First-principles data

WSSe, neutral vacancy on the sulfur sublattice (V_S) (site 2 of 3) in a sheet, 27 atoms per supercell, pure elements as reference
functional: DFT-PBE
formation energy E_f: 2.93 eV

ScGaN2 (P3m1), neutral N interstitial, 36-atom cell, from the pure elements
functional: DFT-r2SCAN
formation energy E_f: 2.43 eV

TiPtSiGe(100) slab (Pmn21), 3.6 Å thick
functional: DFT-r2SCAN
remark: doubtful: the gap is so narrow that the bands may be crossed or inverted
calculated direct band gap: 0.100 eV

AlIn5As6(010) slab (Cm), 6.4 Å thick
functional: DFT-PBEsol
E_vac − E_CBM: 4.55 eV

wurtzite ZnO(10-10) slab (P63mc), 11.4 Å thick
functional: RPBE
calculated band-gap energy: 1.03 eV
measured: bulk ZnO (wurtzite, P63mc): band gap = 3.37 eV

Y3NiPd2Al3 (P-6)
functional: revPBE
remark: doubtful: it includes the strain energy of another functional's geometry
excess enthalpy over a mechanical mixture of P-62m YPdAl and P-62m YNiAl: 11.65 meV atom⁻¹

Zr2Ti2GaAl3 (P2/m)
functional: DFT-PBEsol
remark: doubtful: it includes the strain energy of another functional's geometry
excess enthalpy over a mechanical mixture of Pmmm Ti4GaAl3 and Pmmm Zr4GaAl3: 35.90 meV atom⁻¹

ordered Zr0.5Ti0.5W6 (Cmmm)
functional: DFT-PBEsol
DOS within ~0.4 eV of EF: 0.579 states/eV per atom
excess enthalpy over a mechanical mixture of Fmmm TiW6 and Fmmm ZrW6: 1.346 meV atom⁻¹

YTaO4(100) slab (I-4m2), 6.0 Å thick
functional: HSE06@PBE
calculated direct band gap: 3.735 eV
measured: bulk YTaO4 (C2/c): optical gap = 5.0 eV (single crystal, absorption edge from Tauc plots of polarized transmittance)

ordered MgS0.25Se0.75 (R3m)
functional: DFT (LDA)
volume per atom: 24.5 Å3/atom

alpha′-CoFe(110) slab, 10.0 Å thick
functional: EAM (force field)
surface energy γ: 1.76 J m⁻²

BiSbSe2Te, Cl substituting for Te in a sheet, 1 in 7
functional: DFT-r2SCAN
WF: 4.68 eV

In2PO5 (P-1), nitrogen dopant on an oxygen site (N_O) (site 3 of 5), substituted fraction x = 1/20
functional: DFT-PBE
energy of substitution: 4.33 eV

Ag4AuCuSn6 (R-3)
functional: PET-OMAD-S (machine-learned potential)
bulk modulus B0: 73 GPa

AlGaPSb (Pm)
functional: DFT-PBE
volume per atom: 25.3 Å3/atom

Co2C(001) slab (Pnnm), 4.2 Å thick
functional: PET-OMat-S (machine-learned potential)
surface energy γ: 2.50 J m⁻²

PbSnO2 (P4/nmm), free-standing 2D crystal, 2-layer slab
functional: PBE0@PBE
calculated band-gap energy: 3.20 eV

Ge2AsP (Cm), sheet, 2 layers
functional: PBE0@PBE
remark: doubtful
E_vac − E_CBM: 3.49 eV

Na4MgTe2Cl2 (I4/mmm)
functional: DFT (LDA)
softest optical mode frequency at q = 0 (negative if unstable): 49.87 cm⁻¹

BaPtSi(001) slab (P213), 13.3 Å thick
functional: DFT-PBE
WF: 3.00 eV

ordered In0.5Ga0.5Se (R3m), free-standing 2D crystal, 1 ML
functional: DFT-PBE
remark: doubtful
ionization energy: 6.05 eV

BiSb3Se2Te4 (Cm)
functional: DFT-r2SCAN
remark: doubtful: the gap is so narrow that the bands may be crossed or inverted
calculated band-gap energy: 0.07 eV

GeBi2Te4 (R-3m), antimony dopant on a bismuth site (Sb_Bi), substituted fraction x = 1/8
functional: PET-OMat-S (machine-learned potential)
remark: doubtful: it includes the strain energy of another functional's geometry
energy of substitution: 0.21 eV

strontiofluorite (SrF2), (311) surface plane, 10.6 Å thick
functional: WC
surface energy γ: 1.06 J m⁻²
measured: SrF2 (fluorite, Fm-3m): surface energy = 0.42 J/m² (controlled cleavage)

ordered Sc0.5Al0.5N(11-20) slab (R3m), 11.5 Å thick
functional: BLYP
remark: doubtful: it includes the strain energy of another functional's geometry
surface energy γ: 1.16 J m⁻²

SiSe2 (Ibam), Cl substituting for Se, 25% Cl
functional: PBE+D3(BJ)
total spin moment ms of the cell: 1 Bohr magnetons
highest spin moment of any atom: 0.229 Bohr magnetons

TiMoS4 (P-6m2), Se substituting for S (next to 3 Ti), 1 in 16
functional: DFT (LDA)
remark: doubtful: it includes the strain energy of another functional's geometry
energy of substitution: 0.59 eV

Pd3Cu (I4/mmm)
functional: MACE-MPA-0 (machine-learned potential)
formation energy from the elements: -0.06 eV per atom

LaSbTe (P4/nmm), (100) surface, 6.6 Å film
functional: DFT (LDA)
WF: 4.48 eV

Mg4GeSiO8 (P3m1)
functional: DFT-r2SCAN
calculated largest gap near EF: 4.458 eV
calculated ε(lowest unoccupied) − ε(highest occupied): 4.458 eV

AgGaNBr(11-20) slab (R3m), 8.3 Å thick
functional: PET-MAD-S 1.6 (machine-learned potential)
surface energy γ: 0.37 J m⁻²

hcp Cu (P63/mmc), (0001) surface, 10.3 Å film
functional: EAM (force field)
surface energy γ: 1.51 J m⁻²
measured: Cu (Fm-3m): mean surface energy = 1.67 J/m² (near melting point)